Computed values

## Ca2Pt2Sn in C2/c, monoclinic
r2SCAN+rVV10 results
bulk modulus B: 84 GPa

## Sr4Ta2O9 in P-3c1, trigonal
hybrid DFT (HSE06) results
computed minimum vertical gap between the valence and conduction bands: 5.79 eV
bandgap calculated with spin–orbit coupling (SOC): 5.79 eV
theoretical density: 6.21 g cm⁻³
energy relative to competing phases: 34 meV per atom
lab value: Sr4Ta2O9 (cubic): band gap = 4.81 eV (powder)

## Zr6Nb2O17 in C2, monoclinic
hybrid DFT (HSE06) results
computed band gap Eg: 4.46 eV

## MgGa2GeN4 in Pmn2_1, orthorhombic
hybrid DFT (HSE06) results
computed band gap Eg: 3.65 eV

## La2Ir2Cu in Immm
DFT (r2SCAN) results
magnetic moment: 0.00 μB/atom

## W2Al in P4_2/mnm, tetragonal, (100) slab
DFT (r2SCAN) results
surface energy σ: 2.85 J/m²

## eta-Nb3Fe3N, (110) slab
r2SCAN+rVV10 results
surface energy σ: 2.98 J/m²

## InAsTe3 in P2_1/m, monoclinic
optB86b-vdW results
atomic volume: 29.8 Å3/atom

## Li2ReBr6 in R-3
r2SCAN+rVV10 results
E_exfol: 12.9 meV/Å²

## DyGa3 in Pm-3m, cubic
DFT (r2SCAN) results
atomic volume: 18.9 Å3/atom
lab value: volume = 19.48 Å³/atom (diffraction)

## CuPt2Se4 in Fd-3m, cubic
r2SCAN+rVV10 results
atomic volume: 20.3 Å3/atom

## TaNi2Se2 in Pnma, orthorhombic
r2SCAN+rVV10 results
magnetic moment: 0.00 μB/atom

## Pd4GaGe in Pnma, orthorhombic, (114) slab
DFT (r2SCAN) results
electron work function: 4.77 eV

## SnNbO4 in Cm, monoclinic, zirconium dopant on a niobium site
the study of a defect in DD-RSH-CAM (with r2SCAN's lattice and size correction) results
DD-RSH-CAM donor ionization energy: 1.20 eV
DD-RSH-CAM acceptor transition level of the defect relative to the valence band maximum: 1.37 eV
depth of the deepest CTL from the closest band edge (DD-RSH-CAM functional): 1.20 eV

## ordered Hg0.5Cd0.5Te in R3m, rhombohedral
DFT (r2SCAN) results
shear modulus G: 14 GPa
Young's modulus E: 37 GPa

## LiBaYO3 in Cmcm, (130) surface
band alignment in G0W0 (on r2SCAN's bands) results
G₀W₀ ionization energy (IE) of the lowest-energy facet: 5.35 eV
one-shot GW electron affinity at the most stable facet: 0.08 eV

## Zn3V2O8 in Cmce
the study of doping limits (r2SCAN, against HSE06's band edges) results
depth of the n-type pinning level below the bottom of the conduction band: 0.73 eV
p-type doping limit above the VBM: 1.44 eV
lower of the n-type and p-type doping limits: 0.73 eV

## Sn8Ge15VO48 in P1
DFT (r2SCAN) results
atomic volume: 13.3 Å3/atom

## DyIr6B4 in P6/mmm, hexagonal
DFT (r2SCAN) results
remark: 4f moments left out
magnetic moment: 0.00 μB/atom

## Tb3Ir3Ga8 in Immm, orthorhombic, (001) slab
DFT (r2SCAN) results
surface energy σ: 1.20 J/m²

## AgMg2GaTe4 in I-42m, tetragonal
r2SCAN+rVV10 results
theoretical density: 4.81 g cm⁻³
energy relative to competing phases: 14 meV per atom
crystal binding energy relative to isolated atoms: 3.12 eV per atom

## TbNiGe in Pnma, orthorhombic
DFT (r2SCAN) results
atomic volume: 17.7 Å3/atom

## Ir2Si in Pnma, orthorhombic
DFT-LDA results
shear modulus G: 124 GPa
Young's modulus E: 329 GPa

## Y6In2O in P-3m1, trigonal
DFT (r2SCAN) results
formation energy per atom: -1.02 eV per atom

## Y2Zr2N3 in R-3m, rhombohedral
DFT (r2SCAN) results
average surface energy of the equilibrium crystal shape: 1.224 J/m²
dominant facet family's share of the equilibrium crystal shape (ECS) area: 97 %
flatness of the equilibrium crystal habit: 1
elongation of the Wulff shape: 1.12
equilibrium morphology sphericity: 0.81
formation energy of a 5-nanometer particle: -1.490 eV per atom

## Ti2AlN in P6_3/mmc, hexagonal, neutral vacant aluminum site
r2SCAN with the RPA's correction results
RPA-corrected aluminum vacancy formation energy: 3.23 eV

## YAg2In in Fm-3m, cubic, (110) slab
DFT (r2SCAN) results
r2SCAN-calculated hydrogen adsorption energy ΔE_H: -0.774 eV
ΔE_ads(CO) at the r²SCAN level: -1.75 eV
r2SCAN adsorption energy of H relative to that of CO: 0.98 eV

## Pt6Cu5In in P2/m, monoclinic
DFT (r2SCAN) results
shear modulus G: 62 GPa
Young's modulus E: 170 GPa

## Hf4C3N in R-3m, rhombohedral
DFT (r2SCAN) results
formation energy per atom: -1.34 eV per atom

## Mg2GeSiN4 in Pmn2_1, orthorhombic, sodium in an interstitial position
the study of a defect (r2SCAN, against HSE06's band edges, with one trapped carrier's self-interaction removed) results
defect formation enthalpy at mid-gap EF under the growth conditions most favourable to the defect: 3.20 eV
energy to form the interstitial from its elemental reservoir at a mid-gap Fermi level: 2.80 eV

## Tm2AgIn in P4/mmm, tetragonal
DFT (r2SCAN) results
theoretical density: 9.73 g cm⁻³
energy relative to competing phases: -5 meV per atom
DOS at the Fermi level: 0.52 per eV per atom

## Fe5CoAl6 in P2/m, monoclinic
DFT (r2SCAN) results
formation energy per atom: -0.24 eV per atom